First-principles data

Task: estimate the r2SCAN result for HfO2 (space group Pca21).
Answer: atomic volume 11.1 Å³ per atom
As measured, HfO2 (P21/c) has a volume of 11.53 Å³/atom (diffraction).

Q: What does r2SCAN give for the (01-11) surface of Ba2LaFe3O9 (space group P-3m1) (ending in Fe3O5 (out of Fe3O6) over Ba2LaO3 and, on the other side, ending in O (out of Fe3O6) over Ba2LaO3)?
A: The mean tensile surface stress averaged over in-plane directions is 0.2 N/m.

Q: What does r2SCAN with HSE06 band edges give for Ti on the Al site in Ca3Al3NbSi2O14 (space group #150)?
A: The number of unpaired spins in charge state +1 is 0.00 and the number of unpaired spins in charge state 0 is 1.

Task: estimate the DD-RSH-CAM result for Mg on In's site in InAsSe3 (space group Cmc21).
Answer: charge-state transition level (0/-) referenced to the VBM 0.01 eV and charge-state transition level (0/-) under the CBM 1.24 eV

Q: What does r2SCAN give for the (01-12) surface of calcite-type ScBO3 (space group R-3c) (ending in half a plane of BO over O, from the bulk band edges)?
A: The ionization energy is 8.34 eV.

Q: What does r2SCAN give for a pair made of N on the O site and a vacant Mg site in B1 MgO (remark: N_O–v_Mg(+5) may not be converged; N_O–v_Mg can rearrange into a lower defect)?
A: The metastable charge-state transition level (5+/4+) referenced to the VBM is -0.30 eV.

Task: estimate the r2SCAN with HSE06 band edges result for C on N's site in Ba2ZnN2 (space group I4/mmm).
Answer: photoluminescence linewidth at room temperature for recombination of a valence-band hole with the defect in charge state -1 0.36 eV

Task: estimate the r2SCAN result for the (110) facet of Ti3Rh2Pt intermetallic (space group #65) (top layer a half layer of Rh, then Ti and Rh).
Answer: work function Φ 3.92 eV

Q: What does r2SCAN+rVV10 give for a CuAu-ordered Ga2SbAs(001) slab (space group #115) (top layer a half layer of Ga, then As and, on the other side, top layer a half layer of Ga, then Sb)?
A: The average surface formation energy is 0.96 J/m2 and the mean tensile surface stress averaged over in-plane directions is 0.1 N/m.

Q: What does r2SCAN+rVV10 give for the (110) facet of barium strontium tin selenide (BaSrSnSe4) (space group #40) (top layer Se, then Se and Se, from the bulk band edges)?
A: The EA is 3.85 eV.

Q: What does HSE06 give for the (33-1) facet of cadmium zinc telluride (Cd2ZnTe3) (space group #9) (top layer Cd2ZnTe3, then Cd2ZnTe3, from the bulk band edges)?
A: The EA is 3.95 eV.

Task: estimate the r2SCAN result for the (101) facet of cobalt phosphide (CoP) (space group #62) (top layer P, then P and 2 Co).
Answer: work function Φ 5.40 eV

Task: estimate the r2SCAN with HSE06 band edges result for interstitial O in barium hafnium oxide (Ba4Hf3O10) (space group #139).
Answer: charge-state transition level (0/2-) referenced to the VBM 2.44 eV and charge-state transition level (0/2-) under the CBM 2.75 eV

Q: What does r2SCAN give for the (101) facet of ZrWMo intermetallic (space group #74) (top layer a half layer of Mo, then Zr)?
A: The work function Φ is 3.03 eV.

Task: estimate the r2SCAN+rVV10 result for KH2At (space group #11) (remark: The exfoliation energy lies outside the usual range, so it may be wrong).
Answer: E_exf per unit area 3.1 meV Å⁻², energy of exfoliation 10 meV atom⁻¹, exfoliation energy of the unrelaxed monolayer 4.0 meV Å⁻² and ionisation energy of the monolayer 5.71 eV

Task: estimate the r2SCAN with HSE06 band edges result for O on the N site in Sr3P6O6N8 (space group #147) (6g site at (0.03, 0.33, 0.39)).
Answer: charge-state transition level (+/-) referenced to the VBM 3.50 eV and charge-state transition level (+/-) under the CBM 2.51 eV